{"formula": "MgZn2O3", "sg": "Immm", "xc": "r2SCAN meta-GGA", "lattice thermal conductivity in its best direction at 300 K by the Boltzmann equation in r2SCAN [W/(m K)]": 12.29}
{"formula": "NaCaTi2W2Co4GeAs5", "sg": "Pm", "xc": "r2SCAN meta-GGA", "lattice thermal conductivity in its best direction at 300 K by the Boltzmann equation in r2SCAN [W/(m K)]": 11.04}
{"formula": "Sr3Mg3Mn2Pt4O18", "sg": "C2/m", "case": "temperature: 300", "xc": "r2SCAN meta-GGA", "remark": "without scattering by spins", "lattice thermal conductivity in its best direction at 300 K by the Boltzmann equation in r2SCAN [W/(m K)]": 12.22, "mean lattice thermal conductivity with one isotope of each element at 300 K by the Boltzmann equation in r2SCAN [W/(m K)]": 9.06, "lattice thermal conductivity along a at 300 K by the Boltzmann equation in r2SCAN [W/(m K)]": 12.22, "lattice thermal conductivity along b at 300 K by the Boltzmann equation in r2SCAN [W/(m K)]": 11.93, "lattice thermal conductivity along c at 300 K by the Boltzmann equation in r2SCAN [W/(m K)]": 2.59}
{"formula": "tetragonal zircon bismuth vanadate", "xc": "r2SCAN meta-GGA", "lattice thermal conductivity in its best direction at 300 K by the Boltzmann equation in r2SCAN [W/(m K)]": 2.50}
{"formula": "CuPtO2", "sg": "Pmna", "case": "temperature: 300", "xc": "r2SCAN+rVV10", "remark": "without scattering by spins", "lattice thermal conductivity in its best direction at 300 K by the Boltzmann equation in r2SCAN [W/(m K)]": 57.35, "mean lattice thermal conductivity with one isotope of each element at 300 K by the Boltzmann equation in r2SCAN [W/(m K)]": 52.39, "lattice thermal conductivity along a at 300 K by the Boltzmann equation in r2SCAN [W/(m K)]": 57.35, "lattice thermal conductivity along b at 300 K by the Boltzmann equation in r2SCAN [W/(m K)]": 42.22, "lattice thermal conductivity along c at 300 K by the Boltzmann equation in r2SCAN [W/(m K)]": 54.13}
{"formula": "Mg3Ga2SiO8", "sg": "P4332", "case": "temperature: 300", "xc": "r2SCAN meta-GGA", "lattice thermal conductivity in its best direction at 300 K by the Boltzmann equation in r2SCAN [W/(m K)]": 29.48, "mean lattice thermal conductivity with one isotope of each element at 300 K by the Boltzmann equation in r2SCAN [W/(m K)]": 29.99, "share of the heat-carrying phonons' scattering that is by four-phonon collisions at 300 K by the Boltzmann equation in r2SCAN [%]": 2.1, "free path beyond which half of the heat is carried at 300 K by the Boltzmann equation in r2SCAN [nm]": 168.6, "lattice thermal conductivity along a at 300 K by the Boltzmann equation in r2SCAN [W/(m K)]": 29.48, "lattice thermal conductivity along b at 300 K by the Boltzmann equation in r2SCAN [W/(m K)]": 29.48}
{"formula": "CsRbInSb2", "sg": "Pnma", "case": "temperature: 300", "xc": "r2SCAN+rVV10", "lattice thermal conductivity in its best direction at 300 K by the Boltzmann equation in r2SCAN [W/(m K)]": 0.24, "mean lattice thermal conductivity with one isotope of each element at 300 K by the Boltzmann equation in r2SCAN [W/(m K)]": 0.22, "share of the heat-carrying phonons' scattering that is by four-phonon collisions at 300 K by the Boltzmann equation in r2SCAN [%]": 18.3, "free path beyond which half of the heat is carried at 300 K by the Boltzmann equation in r2SCAN [nm]": 5.8, "lattice thermal conductivity along a at 300 K by the Boltzmann equation in r2SCAN [W/(m K)]": 0.23, "lattice thermal conductivity along b at 300 K by the Boltzmann equation in r2SCAN [W/(m K)]": 0.24}
{"formula": "3R-copper aluminum oxide", "case": "temperature: 300", "xc": "r2SCAN meta-GGA", "lattice thermal conductivity in its best direction at 300 K by the Boltzmann equation in r2SCAN [W/(m K)]": 72.66, "mean lattice thermal conductivity with one isotope of each element at 300 K by the Boltzmann equation in r2SCAN [W/(m K)]": 62.67, "share of the heat-carrying phonons' scattering that is by four-phonon collisions at 300 K by the Boltzmann equation in r2SCAN [%]": 10.1, "free path beyond which half of the heat is carried at 300 K by the Boltzmann equation in r2SCAN [nm]": 80.9, "lattice thermal conductivity along c at 300 K by the Boltzmann equation in r2SCAN [W/(m K)]": 72.66, "expt.": "thermal conductivity = 3.5 W/(m K) (delafossite, 298 K)"}
{"formula": "potassium tantalate (KTaO3)", "sg": "Pm-3m", "case": "temperature: 300", "xc": "r2SCAN meta-GGA", "lattice thermal conductivity in its best direction at 300 K by the Boltzmann equation in r2SCAN [W/(m K)]": 9.43, "mean lattice thermal conductivity with one isotope of each element at 300 K by the Boltzmann equation in r2SCAN [W/(m K)]": 9.48, "share of the heat-carrying phonons' scattering that is by four-phonon collisions at 300 K by the Boltzmann equation in r2SCAN [%]": 26.6, "free path beyond which half of the heat is carried at 300 K by the Boltzmann equation in r2SCAN [nm]": 5.7, "lattice thermal conductivity along a at 300 K by the Boltzmann equation in r2SCAN [W/(m K)]": 9.43, "lattice thermal conductivity along b at 300 K by the Boltzmann equation in r2SCAN [W/(m K)]": 9.43, "expt.": "thermal conductivity = 13.1 W/(m K) (300 K)"}
{"formula": "AuAlO2", "sg": "R-3m", "case": "temperature: 300", "xc": "r2SCAN meta-GGA", "lattice thermal conductivity in its best direction at 300 K by the Boltzmann equation in r2SCAN [W/(m K)]": 40.02, "mean lattice thermal conductivity with one isotope of each element at 300 K by the Boltzmann equation in r2SCAN [W/(m K)]": 38.21, "share of the heat-carrying phonons' scattering that is by four-phonon collisions at 300 K by the Boltzmann equation in r2SCAN [%]": 12.5, "free path beyond which half of the heat is carried at 300 K by the Boltzmann equation in r2SCAN [nm]": 47.1, "lattice thermal conductivity along a at 300 K by the Boltzmann equation in r2SCAN [W/(m K)]": 40.02, "lattice thermal conductivity along b at 300 K by the Boltzmann equation in r2SCAN [W/(m K)]": 40.02}
{"formula": "Na2PbCd3O6", "sg": "P3112", "case": "temperature: 300", "xc": "r2SCAN meta-GGA", "lattice thermal conductivity in its best direction at 300 K by the Boltzmann equation in r2SCAN [W/(m K)]": 3.17, "mean lattice thermal conductivity with one isotope of each element at 300 K by the Boltzmann equation in r2SCAN [W/(m K)]": 2.83, "share of the heat-carrying phonons' scattering that is by four-phonon collisions at 300 K by the Boltzmann equation in r2SCAN [%]": 11.1, "free path beyond which half of the heat is carried at 300 K by the Boltzmann equation in r2SCAN [nm]": 34.6, "lattice thermal conductivity along a at 300 K by the Boltzmann equation in r2SCAN [W/(m K)]": 3.17, "lattice thermal conductivity along b at 300 K by the Boltzmann equation in r2SCAN [W/(m K)]": 3.17}
{"formula": "ZnSi2S", "sg": "R3m", "case": "temperature: 300", "xc": "r2SCAN+rVV10", "lattice thermal conductivity in its best direction at 300 K by the Boltzmann equation in r2SCAN [W/(m K)]": 22.58, "mean lattice thermal conductivity with one isotope of each element at 300 K by the Boltzmann equation in r2SCAN [W/(m K)]": 22.28, "share of the heat-carrying phonons' scattering that is by four-phonon collisions at 300 K by the Boltzmann equation in r2SCAN [%]": 8.4, "free path beyond which half of the heat is carried at 300 K by the Boltzmann equation in r2SCAN [nm]": 88.7, "lattice thermal conductivity along a at 300 K by the Boltzmann equation in r2SCAN [W/(m K)]": 22.58, "lattice thermal conductivity along b at 300 K by the Boltzmann equation in r2SCAN [W/(m K)]": 22.58}
{"formula": "ErIrBe4", "sg": "F-43m", "case": "temperature: 300", "xc": "r2SCAN meta-GGA", "lattice thermal conductivity in its best direction at 300 K by the Boltzmann equation in r2SCAN [W/(m K)]": 4.63, "mean lattice thermal conductivity with one isotope of each element at 300 K by the Boltzmann equation in r2SCAN [W/(m K)]": 4.66, "share of the heat-carrying phonons' scattering that is by four-phonon collisions at 300 K by the Boltzmann equation in r2SCAN [%]": 8.4, "free path beyond which half of the heat is carried at 300 K by the Boltzmann equation in r2SCAN [nm]": 11.2, "lattice thermal conductivity along a at 300 K by the Boltzmann equation in r2SCAN [W/(m K)]": 4.63, "lattice thermal conductivity along b at 300 K by the Boltzmann equation in r2SCAN [W/(m K)]": 4.63}
{"formula": "ordered BeGeAs1.5P0.5", "sg": "C2", "xc": "r2SCAN meta-GGA", "lattice thermal conductivity in its best direction at 300 K by the Boltzmann equation in r2SCAN [W/(m K)]": 41.74}
{"formula": "Cs2VSbO6", "sg": "Pnma", "case": "temperature: 300", "xc": "r2SCAN meta-GGA", "lattice thermal conductivity in its best direction at 300 K by the Boltzmann equation in r2SCAN [W/(m K)]": 2.49, "mean lattice thermal conductivity with one isotope of each element at 300 K by the Boltzmann equation in r2SCAN [W/(m K)]": 1.32, "share of the heat-carrying phonons' scattering that is by four-phonon collisions at 300 K by the Boltzmann equation in r2SCAN [%]": 14.3, "free path beyond which half of the heat is carried at 300 K by the Boltzmann equation in r2SCAN [nm]": 5.8, "lattice thermal conductivity along a at 300 K by the Boltzmann equation in r2SCAN [W/(m K)]": 0.90, "lattice thermal conductivity along b at 300 K by the Boltzmann equation in r2SCAN [W/(m K)]": 2.49}
{"formula": "NaInTe2", "sg": "I-42d", "case": "temperature: 300", "xc": "r2SCAN meta-GGA", "lattice thermal conductivity in its best direction at 300 K by the Boltzmann equation in r2SCAN [W/(m K)]": 0.74, "mean lattice thermal conductivity with one isotope of each element at 300 K by the Boltzmann equation in r2SCAN [W/(m K)]": 0.73, "share of the heat-carrying phonons' scattering that is by four-phonon collisions in r2SCAN at 300 K [%]": 27, "free path beyond which half of the heat is carried at 300 K by the Boltzmann equation in r2SCAN [nm]": 7.6, "lattice thermal conductivity along a at 300 K by the Boltzmann equation in r2SCAN [W/(m K)]": 0.74, "lattice thermal conductivity along b at 300 K by the Boltzmann equation in r2SCAN [W/(m K)]": 0.74}